DFT results

pyrite-type MnTe2 (space group Pa-3) by r²SCAN → m_spin(Mn) 4.40 μ_B [experimental value: ordered moment 5 μB (cubic, for Mn, 4.2 K)]
spinel ZnCr₂S₄ (space group No. 227) by r2SCAN-L → m_spin(Cr) 2.64 μ_B
gamma-AgI by r2SCANh (remark: of the electrons alone, at long wavelengths) → refraction index 2.09, linear birefringence 0.000 [experimental value: refractive index 2.22 (sphalerite, at 589 nm); AgI (iodyrite, P63mc): size of the birefringence 0.01 (single crystal, at 589 nm)]
Mo by rev-vdW-DF2 → second-order elastic constant C33 477 GPa, second-order elastic constant C44 104 GPa, second-order elastic constant C66 104 GPa [experimental value: C44 109.2 GPa (bcc, 298 K)]
perovskite YTiO₃ (space group No. 62) by HSEsol (remark: the highest polar mode's) → zone-centre transverse optical phonon frequency 568 cm⁻¹
brucite Mg(OH)₂ by r2SCAN+D3 → ΔE_f -1.90 eV/atom [experimental value: formation enthalpy -924.5 kJ/mol, or -1.9164 eV/atom (brucite, 298 K, calorimetry)]
Na2 O12 Se4 Zn3 (space group No. 15), based on the r2SCAN crystal structure by G0W0@HSE06 → computed band gap E_g 6.74 eV
chalcopyrite AgInS₂ (space group No. 122) by DFT-LDA → computed smallest valence-to-conduction band separation at the same k-point 0.19 eV [experimental value: band gap 1.87 eV (300 K)]
Cu4O3 (space group I41/amd), on the r2SCAN structure by PBE0 → computed smallest valence-to-conduction band separation at the same k-point 3.26 eV [experimental value: Cu4O3 (tetragonal paramelaconite, I41/amd): smallest direct gap 1.65 eV (film, UV-vis transmittance and reflectance)]
Bi3 Cl1 O4 (space group No. 15) by SCAN → volume 18.8 Å^3/atom [experimental value: volume 18.66 Å³/atom (293 K, diffraction)]
Co1 Ga3 (space group No. 136) by revPBE → ΔE_f -0.24 eV/atom [experimental value: formation enthalpy -118 kJ/mol (give or take 0.023, by high-temperature direct synthesis calorimetry)]
B1 Ni2 (space group No. 140) by r2SCAN+D3 → length of lattice vector a 4.907 Å, c-axis lattice parameter 4.191 Å [experimental value: a = 4.993, c = 4.249 Å (CuAl2 type)]
BGO (Bi₄Ge₃O₁₂) by rVV10 → incompressibility 58 GPa
B1 LiCl by MACE-MPA-0 (a learned potential that was trained on PBE), at its own relaxed structure and not DFT's → ΔE_f -1.81 eV/atom [experimental value: formation enthalpy -408.8 kJ/mol (cubic, 298 K)]
UAs2 (space group P4/nmm) by r2SCAN+D4 → length of lattice vector a 3.973 Å, c-axis lattice parameter 8.214 Å [experimental value: a = 3.962, c = 8.132 Å (Cu2Sb type)]
Eu (space group No. 229) by RPBE → incompressibility 12 GPa [experimental value: Eu (bcc, Im-3m): bulk modulus 8.3 GPa (300 K)]